Computed values

HSEsol predicts that TaHfLuO6 (P2_12_12_1, No. 19) has a computed VBM–CBM gap of 5.8 eV. DD-r²SCANH with spin-orbit coupling gives SnGaIn2HgP5 (C2, No. 5) a computed VBM–CBM gap of 1.2 eV. DFT-HSE06 predicts that TcNb10Bi4TeO36 (P1, No. 1) has a computed VBM–CBM gap of 2.5 eV. DD-r²SCANH with spin-orbit coupling gives indium sulphide (R-3c, No. 167) a computed VBM–CBM gap of 1.8 eV. In the lab, In2S3 (beta, tetragonal, I41/amd) shows a band gap of 2.0 eV (single crystal, optical absorption). DFT-r2SCAN predicts that ScLaN2 (R-3m, No. 166) has a computed VBM–CBM gap of 0.4 eV. r²SCAN+rVV10 predicts that Sn3CdSe7 (R-3, No. 148) has a computed VBM–CBM gap of 0.8 eV. DFT-HSE06 gives Zn3Mg4O7 (I4/mmm, No. 139) a computed VBM–CBM gap of 3.9 eV. DFT-PBEsol gives Y3RhSb3 (P3m1) a computed VBM–CBM gap of 0.0 eV. DFT-HSE06 predicts that zinc(II) iodide (Fdd2, No. 43) has a computed VBM–CBM gap of 4.3 eV. In experiments on ZnI2 (I41/acd), the band gap is 4.75 eV. DFT-HSE06 gives Nb2Sn2O7 (C2/m, No. 12) a computed VBM–CBM gap of 2.9 eV. Experiment gives Nb2Sn2O7 (pyrochlore, cubic, Fd-3m) a band gap of 2.22 eV (powder, UV-vis diffuse reflectance). DFT-HSE06 gives La2BaO4 (Fd-3m, No. 227) a computed VBM–CBM gap of 4.9 eV. DFT-HSE06 predicts that Au2BaSiSe4 (I222, No. 23) has a computed VBM–CBM gap of 1.4 eV. DFT-r2SCAN gives BeTa4Si3As4 (P-4m2, No. 115) a computed VBM–CBM gap of 0.0 eV. DFT-HSE06 predicts that ZnCuLiGeS4 (Pc, No. 7) has a computed VBM–CBM gap of 2.9 eV. DFT-r2SCAN gives trimagnesium diborate (Pnnm, No. 58) a computed VBM–CBM gap of 6.2 eV. DFT-r2SCAN predicts that Be3Zn2MgS6 (Pc, No. 7) has a computed VBM–CBM gap of 4.1 eV. DFT-HSE06 predicts that Hf15AsO32 (P1) has a computed VBM–CBM gap of 3.6 eV. DFT-r2SCAN predicts that Ru2VSc (P4/mmm, No. 123) has a computed VBM–CBM gap of 0.0 eV. DFT-HSE06 predicts that GaInO3 (Pna2_1, No. 33) has a computed VBM–CBM gap of 3.3 eV. Experimentally, GaInO3 (β-Ga2O3 type, C2/m) has a band gap of 3.3 eV (approximate). G0W0 with spin-orbit coupling predicts that Aurivillius-phase SrBi2Ta2O9 (Cmc21) has a computed VBM–CBM gap of 4.2 eV. Measurements on SrBi2Ta2O9 (Cmc21) find a band gap of 3.94 eV (photoconductivity). DFT-HSE06 predicts that Sn5Be8Se10Cl16 (P-1, No. 2) has a computed VBM–CBM gap of 1.4 eV. HSE06 with spin-orbit coupling predicts that Al5CuO8 (P4_332, No. 212) has a computed VBM–CBM gap of 3.2 eV. r²SCANh predicts that Sc31AgSe32S16 (P-1, No. 2) has a computed VBM–CBM gap of 0.9 eV. DD-r²SCANH with spin-orbit coupling predicts that Ga3In5Cd3HgS16 (R3m, No. 160) has a computed VBM–CBM gap of 2.3 eV.